Simulation summary

crystal  symmetry  case  method  remark  formation energy [eV/atom]  lab value
Mn2SnS6  C2/m  sheet, 1 layer  rVV10  -  -0.52  -
Fe5CoPtNi5  Cm  -  BEEF-vdW  doubtful: it includes the strain energy of another functional's geometry  -0.04  -
CaCu4Zn4  #87  -  LDA  doubtful: it includes the strain energy of another functional's geometry  -0.09  -
B2 ScZn  Pm-3m  -  OFR2  doubtful: it includes the strain energy of another functional's geometry  -0.39  formation enthalpy = -83 kJ/mol (298 K, high-temperature direct synthesis calorimetry)
Ba3Mg6Cu2AgIn3  #42  -  SOGGA  doubtful: it includes the strain energy of another functional's geometry  -0.15  -
SrCdAsI  #166  free-standing 2D crystal, 1 layer  r2SCAN+D3(BJ)  -  -1.28  -
TaIrCu2Ni2  #44  -  SevenNet-l3i5 (machine-learned potential)  -  -0.20  -
Ca2MgIn6  #164  -  r²SCAN  -  -0.37  -